DFT results

Within hybrid DFT (HSE06), Mg₂Mo₃O₈ (C2/m, no. 12) is found to have a V/N of 10.8 Å³/atom. In experiments on Mg2Mo3O8 (P63mc), the volume is 10.93 Å³/atom (293 K, diffraction).
Within DFT (r2SCAN), Ba3Pb2Ge2 (Immm) is found to have a V/N of 36.2 Å³/atom.
C4HN5 (P21/c) (at 2 GPa) was studied in rVV10, where its V/N equals 11.1 Å³/atom. When C4HN5 (P21/c) at ambient pressure is measured, the volume is 12.52 Å³/atom (110 K, diffraction).
D03-ordered Fe₃Al (+2% (111) biaxial strain) was studied in DFT (PBEsol), where its V/N equals 11.7 Å³/atom.
Ag₄Sn (C2/m, no. 12) (+2.4% (100) biaxial strain) was studied in hybrid DFT (HSE06), where its V/N equals 18.9 Å³/atom.
CaSbAsO6 (P-31m) was studied in OFR2, where its V/N equals 12.5 Å³/atom.
PuSb (Fm-3m) was studied in DFT (PBEsol), where its V/N equals 28.9 Å³/atom. Measurements on PuSb (Fm-3m) find a volume of 30.15 Å³/atom (diffraction).
Within MACE-MPA-0 (machine-learned potential), Cu₂HgGeS₄ (C2, no. 5) is found to have a V/N of 20.6 Å³/atom. As measured, Cu2HgGeS4 (I-42m) has a volume of 19.84 Å³/atom (diffraction).
Ti3Rh (Cmcm) was studied in r2SCAN+SOC, where its V/N equals 15.6 Å³/atom.
Within r2SCAN+rVV10, Sb₄SeS₂ (R3̄m, no. 166) is found to have a V/N of 27.0 Å³/atom.
Within SOGGA11, Pd₄AuCuSn₂ (Pmmm, no. 47) (-3% (001) biaxial strain) is found to have a V/N of 16.4 Å³/atom.
Within PET-OMat-S (machine-learned potential), Ni₈PdAuSn₂ (P1̄, no. 2) (7.5 GPa) is found to have a V/N of 12.7 Å³/atom.